First-principles data

Formula; Symmetry; System; Theory; Remark; Atomic volume [A^3/atom]; lab value
Zr6C5; No. 12; -; r2SCAN meta-GGA; doubtful; 14.4; -
FePt3; No. 123; -; MACE-MPA-0 (machine-learned potential); -; 15.0; FePt3 (Pm-3m): volume = 14.42 Å³/atom (diffraction)
Ti2WHfO8; No. 65; under uniaxial strain of -1% in the [100] direction; PET-OMat-S (machine-learned potential); -; 11.5; -
ordered Si0.5Ge0.5; No. 156; under an applied pressure of 3 GPa; LAK; -; 21.4; -
NiPt8Fe7; No. 65; -; EAM (force field); -; 12.8; -
GaNiK2As2; No. 64; -; DFT (PBE); -; 28.0; -
Sn2Fe2Ho; No. 139; -; MACE-MPA-0 (machine-learned potential); -; 19.7; -
Al3CuCo2Ru2; No. 10; -1.5% equibiaxial strain in (001); SevenNet-0 (machine-learned potential); -; 12.6; -
LiPSe2; No. 8; -; DFT-LDA; -; 18.6; -
HfSnSi2O8; I-4m2; +1% biaxial strain in the (110) plane; SevenNet-l3i5 (machine-learned potential); -; 11.1; -
B20 manganese silicide; -; -1.6% equibiaxial strain in (001); MACE-MPA-0 (machine-learned potential); -; 11.5; unstrained MnSi (P213): volume = 11.82 Å³/atom (diffraction)
beta-Zr2N2S; -; under an applied pressure of 4.5 GPa; DFT (PBEsol); -; 13.9; Zr2N2S (P63/mmc) at ambient pressure: volume = 14.47 Å³/atom (diffraction)
ordered GaAs0.75P0.25; No. 215; -; PBE+D2; -; 21.7; -
GeBi4Te7; P-3m1; at 6 GPa; GFN1-xTB (tight binding); -; 27.0; -
PbZn; No. 221; -; PET-OMAD-S (machine-learned potential); -; 22.8; -
Ge3N2P2; No. 6; -; DFT (PBE); -; 16.5; -